ScZn2Ge (scandium zinc germanide) (#123) by DFT (PBEsol) -> formation energy per atom -0.5 eV atom⁻¹
Hf2ZrRh intermetallic (#123) by optB88-vdW -> lowest zone-center optical phonon frequency (negative if imaginary) 81.55 1/cm
Sc5Ga3N8 (scandium gallium nitride) (#71) by DFT (r2SCAN) (remark: doubtful) -> average electron effective mass 0.35 m₀
Rb2MnCl4Br2 (#139) by DFT (PBEsol) -> lowest zone-center optical phonon frequency (negative if imaginary) 32.37 1/cm
In2Ga2Al3Sb7 (R3m) by PET-OMat-S (machine-learned potential) -> formation energy per atom -0.1 eV atom⁻¹
Mo3Bi intermetallic (#223) by DFT (PBEsol) -> formation energy per atom 0.5 eV atom⁻¹
KLiSO4 (#216) by DFT (PBEsol) -> formation energy per atom -2.0 eV atom⁻¹
MgV2O6 (magnesium vanadium oxide) (#12) by DFT (PBEsol) -> long-wavelength refractive index n∞ averaged over polarisation directions 2.024
B3 BeSe, -0.5% (001) biaxial strain by HSE06+BSE -> refractive index at 589 nm including excitonic effects 2.637
La2LuAlO6 (lanthanum lutetium aluminum oxide) (#14) by MACE-MPA-0+D3(BJ) (machine-learned potential) -> atomic volume 13 Å³ per atom
NaInAs2O7 (#5) by DFT (r2SCAN) -> average electron effective mass 0.36 m₀
Hg2Zn3S2Te3 (R3m), +0.5% biaxial strain in the (10-10) plane by DFT (PBEsol) -> lowest zone-center optical phonon frequency (negative if imaginary) 19.22 1/cm
Mg2Zn3O5 (Imm2) by DFT (r2SCAN) -> unit-cell edge length a 3.226 angstrom, lattice constant b 16.07 angstrom, c-axis lattice parameter 4.554 angstrom, D_calc 4.566 g/cc, mean nearest-neighbour distance 1.967 angstrom, average distance from Zn to its 4 nearest neighbors 1.976 angstrom
BeAg2TiS4 (beryllium silver titanium sulfide) (#121), -3% axial strain along [100] at fixed cross-section by DFT (r2SCAN) (remark: without LO-TO splitting) -> maximum zone-center phonon frequency (no LO-TO splitting) 500 1/cm
ScSbSe (#139) by DFT (r2SCAN) -> elastic constant C44 24.11 GPa, Poisson's ratio (Hill) 0.301, longitudinal wave velocity of the polycrystalline aggregate 4.536 km/s, polycrystalline shear wave velocity 2.419 km/s, Debye temperature from elastic constants 282.3 K
GaAl6P7 (gallium aluminum phosphide) (#160), constrained to the GaAl6As7 lattice by vdW-DF3-opt2 -> theoretical minimum vertical band gap 1.508 eV
NbCuNi6 intermetallic (#65), P = 8 GPa by r2SCAN+SOC -> atomic volume 11 Å³ per atom
Ta2AlB (P63/mmc) by PET-OMat-S (machine-learned potential) -> K0 166 GPa
Co4N (cobalt nitride) (#221), +1.5% (111) biaxial strain by r2SCAN+rVV10 -> theoretical Eg 0.0 eV
In2TeSe (#8), +2% [010] uniaxial strain by HSE06+D3 -> theoretical minimum vertical band gap 1.479 eV, strain energy 1.722 meV/atom, uniaxial stress (tension positive) 0.861 GPa
ZnNbCu4 (F-43m), on the lattice of MgNbCu4 by DFT (PBEsol) -> DOS near EF (about ±0.2 eV) 0.875 states/eV per atom
SrSi2 (strontium silicide) (#164) by PET-OMAD-S (machine-learned potential) -> elastic constant C44 46.60 GPa, highest Gamma-point phonon wavenumber of the calculated cell 425.8 1/cm, Poisson's ratio (Hill) 0.262, longitudinal wave velocity of the polycrystalline aggregate 5.231 km/s, polycrystalline shear wave velocity 2.972 km/s, Debye temperature from elastic constants 348.0 K; vs observed: SrSi2 (P4332): Debye temperature 380 K (polycrystal, from elastic constants, quoted from Hashimoto et al.)
CaAu3SnGe (calcium gold tin germanide) (#187) by rev-vdW-DF2 -> lowest zone-center optical phonon frequency (negative if imaginary) -58.33 1/cm
PtAu2In intermetallic (#119) by DFT (PBEsol) -> K0 172 GPa
CdTl4Sb4Te (R3m), on the lattice of CdTl4Sb4Se by hybrid DFT (HSE06) -> theoretical Eg 0.0 eV
Rb2Na2MgZn3As4 (Fmm2) by DFT (PBEsol) (remark: without LO-TO splitting) -> maximum zone-center phonon frequency (no LO-TO splitting) 299 1/cm
EuMn2Sb2 (europium manganese antimonide) (#164) by SOGGA (remark: not the ground state) -> DOS near EF (about ±0.2 eV) 1.490 states/eV per atom, spin polarization P close to the Fermi level 3.47 %, maximum local spin moment 6.478 μ_B
YScAu2Ga2 intermetallic (#164) by DFT (PBEsol) -> K0 106 GPa
Mn3Si (manganese silicide) (#123) by DFT (LDA) -> DOS near EF (about ±0.4 eV) 1.245 states/eV per atom
3C-SiC by HSE12s -> atomic volume 10 Å³ per atom; vs observed: volume 10.35 Å³/atom (diffraction)
SrZn2TeO6 (#148) by DFT (PBEsol) (remark: without LO-TO splitting) -> maximum zone-center phonon frequency (no LO-TO splitting) 660 1/cm
Al2AsBi (#122) by optB88-vdW (remark: doubtful: it includes the strain energy of another functional's geometry) -> formation energy per atom -0.3 eV atom⁻¹